Calculated properties

Q: What does PET-OMat-S (machine-learned potential) give for Zr₅CN₄ (space group R-3m, No. 166)?
A: The elastic modulus C44 is 153.9 GPa, the ν_VRH is 0.254, the longitudinal acoustic velocity (polycrystalline average) is 7.658 km s⁻¹, the polycrystalline transverse sound velocity is 4.399 km s⁻¹ and the Debye temperature from elastic wave velocities is 629.6 K.

Q: What does rigid-ion Morse (force field) give for Zn₂ZrTiO₆ (space group R3, No. 146)?
A: The elastic modulus C44 is 40.89 GPa, the ν_VRH is 0.325, the longitudinal acoustic velocity (polycrystalline average) is 6.511 km s⁻¹, the polycrystalline transverse sound velocity is 3.314 km s⁻¹ and the Debye temperature from elastic wave velocities is 496.9 K.

Task: estimate the PET-OMAD-S (machine-learned potential) result for In₂PSb (space group P3m1, No. 156).
Answer: elastic modulus C44 16.77 GPa, ν_VRH 0.320, empirical Vickers hardness estimate 3.088 GPa, longitudinal acoustic velocity (polycrystalline average) 3.805 km s⁻¹, polycrystalline transverse sound velocity 1.958 km s⁻¹ and Debye temperature from elastic wave velocities 210.7 K

Q: What does MACE-MPA-0 (machine-learned potential) give for GePb₄ (space group R-3m, No. 166)?
A: The elastic modulus C44 is 5.54 GPa.

Task: estimate the PBE result for GaBAsSb (space group P3m1, No. 156).
Answer: elastic modulus C44 -13.20 GPa

Q: What does LDA give for trigonal Te (space group P3121)?
A: The elastic modulus C44 is 49.19 GPa and the ν_VRH is 0.239.
In experiments on it, the C44 is 30.94 GPa (single crystal) and the Poisson's ratio is 0.33 (hexagonal).

Task: estimate the PBE result for PdMg3 (space group Pm-3m).
Answer: elastic modulus C44 52.23 GPa and ν_VRH 0.298

Task: estimate the SevenNet-0 (machine-learned potential) result for ScBN₂ (space group P4/mmm, No. 123) (pressurized to 6 GPa).
Answer: elastic modulus C44 100.0 GPa

Q: What does MACE-MPA-0 (machine-learned potential) give for TiSiC₂ (space group P6₃mc, No. 186)?
A: The elastic modulus C44 is 54.03 GPa, the ν_VRH is 0.309, the longitudinal acoustic velocity (polycrystalline average) is 8.697 km s⁻¹, the polycrystalline transverse sound velocity is 4.575 km s⁻¹ and the Debye temperature from elastic wave velocities is 667.4 K.

Q: What does LDA give for Na₃Au (space group Fm-3m, No. 225)?
A: The elastic modulus C44 is 21.27 GPa and the ν_VRH is 0.337.

Task: estimate the PBEsol result for In2GaAlSe6 (space group P-6m2) (remark: doubtful).
Answer: elastic modulus C44 29.31 GPa, ν_VRH 0.364, longitudinal acoustic velocity (polycrystalline average) 4.072 km s⁻¹, polycrystalline transverse sound velocity 1.883 km s⁻¹ and Debye temperature from elastic wave velocities 217.9 K

Task: estimate the PET-MAD-S 1.6 (machine-learned potential) result for TiVSi2 (space group R-3m).
Answer: elastic modulus C44 112.6 GPa, ν_VRH 0.296, longitudinal acoustic velocity (polycrystalline average) 6.982 km s⁻¹, polycrystalline transverse sound velocity 3.756 km s⁻¹ and Debye temperature from elastic wave velocities 503.8 K

Task: estimate the rigid-ion Morse (force field) result for low cristobalite (silica).
Answer: elastic modulus C44 69.63 GPa
Measurements on it find a C44 of 67.2 GPa (Brillouin scattering).

Q: What does SevenNet-0+D3(BJ) (machine-learned potential) give for TiBiO3 (space group R-3) (remark: doubtful: it relaxed to a cell whose proportions differ from the given one's by over 8%)?
A: The elastic modulus C44 is 6.11 GPa and the ν_VRH is 0.340.

Task: estimate the MACE-MPA-0 (machine-learned potential) result for Fe₃PtPd₄ (space group P4/mmm, No. 123).
Answer: elastic modulus C44 101.8 GPa, ν_VRH 0.320, longitudinal acoustic velocity (polycrystalline average) 4.980 km s⁻¹, polycrystalline transverse sound velocity 2.564 km s⁻¹ and Debye temperature from elastic wave velocities 350.7 K

Q: What does MACE-MPA-0 (machine-learned potential) give for WMoNi₆ (space group P-6m2, No. 187)?
A: The elastic modulus C44 is 75.98 GPa, the ν_VRH is 0.315, the longitudinal acoustic velocity (polycrystalline average) is 5.468 km s⁻¹, the polycrystalline transverse sound velocity is 2.842 km s⁻¹ and the Debye temperature from elastic wave velocities is 413.9 K.

Task: estimate the GFN1-xTB (tight binding) result for Al₅P₃As₂ (space group R3m, No. 160).
Answer: elastic modulus C44 29.67 GPa

Task: estimate the PET-OMat-S (machine-learned potential) result for Sr₂CoVO₆ (space group P4/mmm, No. 123).
Answer: elastic modulus C44 91.60 GPa, ν_VRH 0.239, longitudinal acoustic velocity (polycrystalline average) 6.522 km s⁻¹, polycrystalline transverse sound velocity 3.822 km s⁻¹ and Debye temperature from elastic wave velocities 553.6 K

Q: What does PET-OMat-S (machine-learned potential) give for SnSi₅C₄Ge₂ (space group P3m1, No. 156)?
A: The elastic modulus C44 is 46.21 GPa.

Q: What does PET-OMat-S (machine-learned potential) give for MnCoS2 (space group R-3m)?
A: The elastic modulus C44 is 40.91 GPa, the ν_VRH is 0.274, the longitudinal acoustic velocity (polycrystalline average) is 5.219 km s⁻¹, the polycrystalline transverse sound velocity is 2.911 km s⁻¹ and the Debye temperature from elastic wave velocities is 392.8 K.

Task: estimate the Stillinger-Weber (force field) result for Zn₃SSe₂ (space group I-4m2, No. 119).
Answer: elastic modulus C44 39.63 GPa, ν_VRH 0.315, longitudinal acoustic velocity (polycrystalline average) 4.945 km s⁻¹, polycrystalline transverse sound velocity 2.572 km s⁻¹ and Debye temperature from elastic wave velocities 306.3 K

Q: What does PW91 give for B2 MgAu (space group Pm-3m, No. 221)?
A: The elastic modulus C44 is 48.55 GPa.

Q: What does PBEsol give for Ca3Ga (space group Fm-3m)?
A: The elastic modulus C44 is 21.15 GPa, the ν_VRH is 0.286, the longitudinal acoustic velocity (polycrystalline average) is 3.986 km s⁻¹, the polycrystalline transverse sound velocity is 2.182 km s⁻¹ and the Debye temperature from elastic wave velocities is 235.6 K.

Task: estimate the r2SCAN result for YInN₂ (space group P4/mmm, No. 123).
Answer: elastic modulus C44 117.8 GPa, ν_VRH 0.230, longitudinal acoustic velocity (polycrystalline average) 6.739 km s⁻¹, polycrystalline transverse sound velocity 3.992 km s⁻¹ and Debye temperature from elastic wave velocities 549.4 K